Calculated properties

NiAs-type BaO in P63/mmc was studied in r²SCAN, where its volumetric mass density equals 6.02 g/cc, its E_hull (compound itself excluded from the hull) equals 120 meV/atom and its E_coh per atom equals 5.08 eV atom⁻¹. As measured, BaO (Fm-3m) has a cohesive energy of 5.04 eV per atom (with the zero-point motion left in, extrapolated to 0 K, from enthalpies of formation and atomisation). As measured, BaO (cubic, Fm-3m) has a density of 5.992 g/cm³ (single crystal, 298 K).
LaPr2BiO4I4 in P4mm was studied in r²SCAN, where its volumetric mass density equals 6.19 g/cc and its E_hull (compound itself excluded from the hull) equals 1 meV/atom.
Within r²SCAN, Ga₃Ir₃Ge₄ in Im3̄m is found to have a volumetric mass density of 10.79 g/cc, an E_coh per atom of 4.94 eV atom⁻¹ and a total DOS at the Fermi energy of 0.278 per eV per atom.
V₃P₂O₈ in R3̄m was studied in r2SCAN+U, where its volumetric mass density equals 4.24 g/cc and its E_hull (compound itself excluded from the hull) equals 41 meV/atom.
HfCuSb2 in I-42d was studied in HSE06+D3, where its volumetric mass density equals 9.80 g/cc and its E_hull (compound itself excluded from the hull) equals 440 meV/atom.
Bi₃YO₆ in C2 was studied in r²SCAN, where its volumetric mass density equals 7.94 g/cc and its E_coh per atom equals 4.69 eV atom⁻¹.
SnIn₁₆Ba₂₃P₃₂ in P2 (spin polarization neglected) was studied in HSEsol, where its volumetric mass density equals 4.84 g/cc.
Within r²SCAN, GaNi₆Si in P4/mmm is found to have a volumetric mass density of 8.70 g/cc, an E_hull (compound itself excluded from the hull) of -2 meV/atom, an E_coh per atom of 4.79 eV atom⁻¹ and a total DOS at the Fermi energy of 0.63 per eV per atom.
Nb₂ZrS₆ in P6₃/mcm was studied in r2SCAN+rVV10, where its volumetric mass density equals 4.22 g/cc, its E_hull (compound itself excluded from the hull) equals 105 meV/atom, its E_coh per atom equals 5.53 eV atom⁻¹ and its total DOS at the Fermi energy equals 0.32 per eV per atom.
CuAl3O6 in Cm was studied in r2SCAN+U, where its volumetric mass density equals 4.15 g/cc and its E_hull (compound itself excluded from the hull) equals 89 meV/atom.
LaP₂O₂N₃ in P2₁/c was studied in r²SCAN, where its volumetric mass density equals 4.55 g/cc, its E_hull (compound itself excluded from the hull) equals -74 meV/atom and its E_coh per atom equals 5.73 eV atom⁻¹.
Within r²SCAN, Zr₂SmN₃ in P6₃mc is found to have a volumetric mass density of 7.86 g/cc, an E_hull (compound itself excluded from the hull) of 35 meV/atom and a total DOS at the Fermi energy of 0.15 per eV per atom.
Within r²SCAN, BiMgK in P6₃/mmc is found to have a volumetric mass density of 4.12 g/cc, an E_hull (compound itself excluded from the hull) of 124 meV/atom and an E_coh per atom of 2.12 eV atom⁻¹.
Co₈AgLi₇C₃₂O₃₂ in R3m was studied in r²SCAN, where its volumetric mass density equals 1.84 g/cc, its E_hull (compound itself excluded from the hull) equals 347 meV/atom and its E_coh per atom equals 5.63 eV atom⁻¹.
CdSiN₂ in I4̄2d was studied in r²SCAN, where its volumetric mass density equals 5.95 g/cc, its E_hull (compound itself excluded from the hull) equals 23 meV/atom and its E_coh per atom equals 4.55 eV atom⁻¹.
Within LDA, In₃Pt₂RuLa₃ in P6̄2m is found to have a volumetric mass density of 10.33 g/cc and a total DOS at the Fermi energy of 0.83 per eV per atom.
Within r²SCAN, Nb₃BaO₆ in Immm is found to have a volumetric mass density of 6.44 g/cc, an E_hull (compound itself excluded from the hull) of 130 meV/atom, an E_coh per atom of 6.59 eV atom⁻¹ and a total DOS at the Fermi energy of 0.23 per eV per atom.
Within r²SCAN, Ru₃SeS₅ in P2₁ is found to have a volumetric mass density of 6.52 g/cc, an E_hull (compound itself excluded from the hull) of 17 meV/atom and an E_coh per atom of 4.66 eV atom⁻¹.
LaCaAsTe in P4/mmm was studied in GGA-PBEsol, where its volumetric mass density equals 5.30 g/cc, its E_hull (compound itself excluded from the hull) equals 74 meV/atom and its total DOS at the Fermi energy equals 0.02 per eV per atom.
Pt₉As₆Te₂ in Fm3̄m was studied in r2SCAN+rVV10, where its volumetric mass density equals 11.54 g/cc, its E_hull (compound itself excluded from the hull) equals 136 meV/atom, its E_coh per atom equals 4.89 eV atom⁻¹ and its total DOS at the Fermi energy equals 0.27 per eV per atom.
Pt₃NiCo₂ in Cmmm was studied in r²SCAN, where its volumetric mass density equals 15.88 g/cc, its E_hull (compound itself excluded from the hull) equals 1 meV/atom, its E_coh per atom equals 5.33 eV atom⁻¹ and its total DOS at the Fermi energy equals 0.75 per eV per atom.
Al₃Co₃La in P4/nmm was studied in r²SCAN, where its volumetric mass density equals 6.10 g/cc, its E_hull (compound itself excluded from the hull) equals 61 meV/atom and its E_coh per atom equals 4.53 eV atom⁻¹.
Within r²SCAN, SnNa₃Ge₂P₃ in Cm is found to have a volumetric mass density of 3.38 g/cc, an E_hull (compound itself excluded from the hull) of 33 meV/atom and an E_coh per atom of 3.05 eV atom⁻¹.
HfRb₂O₃ in Cmcm was studied in r²SCAN, where its volumetric mass density equals 5.69 g/cc, its E_hull (compound itself excluded from the hull) equals -50 meV/atom and its E_coh per atom equals 5.43 eV atom⁻¹.
BeSiP₂ in Pna2₁ was studied in r²SCAN, where its volumetric mass density equals 2.46 g/cc, its E_hull (compound itself excluded from the hull) equals 13 meV/atom and its E_coh per atom equals 4.25 eV atom⁻¹.
Within r²SCAN, MoSb₂O₈ in P2₁ is found to have a volumetric mass density of 5.94 g/cc, an E_hull (compound itself excluded from the hull) of 39 meV/atom and an E_coh per atom of 4.65 eV atom⁻¹.
Within r²SCAN, IrY₂O₆ in P2₁/c is found to have a volumetric mass density of 6.60 g/cc, an E_hull (compound itself excluded from the hull) of 38 meV/atom and an E_coh per atom of 6.07 eV atom⁻¹.
Within r²SCAN, CuIr₁₅ in Im3̄m (spin polarization neglected) is found to have a volumetric mass density of 21.72 g/cc, an E_coh per atom of 6.90 eV atom⁻¹ and a total DOS at the Fermi energy of 0.766 per eV per atom.
Co₂MoHfSi₂ in Pmc2₁ was studied in r2SCAN+rVV10, where its volumetric mass density equals 9.45 g/cc, its E_hull (compound itself excluded from the hull) equals -22 meV/atom, its E_coh per atom equals 6.04 eV atom⁻¹ and its total DOS at the Fermi energy equals 0.08 per eV per atom.
Cu₂₄AsSe₆S₅ in P1 was studied in GGA-PBEsol, where its volumetric mass density equals 6.71 g/cc, its E_hull (compound itself excluded from the hull) equals 39 meV/atom and its total DOS at the Fermi energy equals 0.15 per eV per atom.
Within r2SCAN+rVV10, HgBaSe₂ in Pca2₁ is found to have a volumetric mass density of 6.66 g/cc, an E_hull (compound itself excluded from the hull) of 29 meV/atom and an E_coh per atom of 3.43 eV atom⁻¹.
HfSc₄MgN₆ in C2/m was studied in r²SCAN, where its volumetric mass density equals 5.71 g/cc, its E_hull (compound itself excluded from the hull) equals 1 meV/atom and its E_coh per atom equals 6.43 eV atom⁻¹.